Sr2MgSn (110) [Fm-3m] (11.3 Å thick film) was studied in DFT-r2SCAN, where its surface energy equals 0.52 J/m2.
Ge substituting for Al in In3AlAsSb3 [Pmm2] (1 in 4) was studied in MS0 (remark: doubtful: it includes the strain energy of another functional's geometry), where its substitution energy equals 1.30 eV.
Within r2SCAN+SOC, Ir2InGa [P4/mmm] is found to have a computed band gap of 0.00 eV.
Within DFT-r2SCAN, SnSi3C2Ge2 (11-20) [P3m1] (9.0 Å thick film) is found to have an ionization energy of 4.89 eV.
La2PdSi3 [P6/mmm] was studied in DFT-HSE06, where its density of states within about 0.4 eV of the Fermi level equals 0.347 states/eV per atom.
Within HSE03, Pd5CuSn2 [Pbam] is found to have a density of states within about 0.4 eV of the Fermi level of 0.320 states/eV per atom.
In4PAs3 (100) [Pmn2_1] (6.4 Å thick film) was studied in DFT-r2SCAN, where its electron affinity equals 4.40 eV.
Sc5Co4Sn [P4/mmm] was studied in MACE-MPA-0 (machine-learned potential), where its bulk modulus equals 98 GPa.
K4ZnCdPbSn [Cm] was studied in EV93 (remark: doubtful: the gap is so narrow that the bands may be inverted), where its hole mass (harmonic mean over directions) equals 0.757 m_e.
In2SnGeTe4 [P2/m] was studied in DFT-PBEsol, where its formation energy equals -0.22 eV/atom.
Within DFT-HSE06, Ca2HfZr3Ir4 [C222] is found to have a density of states within about 0.4 eV of the Fermi level of 0.516 states/eV per atom.
Ga-site Zn in CaGaAlS4 [C2/c] (1-in-6 replacement) was studied in DFT-r2SCAN, where its lattice constant a equals 7.482 Å, its lattice constant b equals 11.35 Å, its lattice constant c equals 7.509 Å, its mean distance from the doped site to its 4 nearest neighbours equals 2.352 Å and its change in volume per atom equals -0.011 %.
Within DFT-PBEsol, Nb4N5 [I4/m] is found to have a volume of 11.0 Å³/atom. Experimentally, Nb4N5 (I4/m) has a volume of 11.28 Å³/atom (diffraction).
A nanosheet of 2H-WS2 (2L) was studied in r2SCAN+D3(BJ), where its computed smallest direct gap equals 1.936 eV. In experiments on WS2 (P63/mmc), the smallest direct gap is 1.97 eV (roughly, as the A exciton's energy, at an unstated temperature, by spectroscopic ellipsometry, on exfoliated multilayer flakes).
Within DFT-HSE06, In-site Zn (next to 4 As) in In2PAs [Pmn2_1] (1-in-16 replacement) is found to have a computed widest gap near the Fermi level of 0.650 eV and a computed gap between filled and empty levels of 0.000 eV.
Within DFT-r2SCAN, Sr2ZnO3 (001) [C2/c] (11.8 Å thick film) is found to have a surface energy of 1.09 J/m2.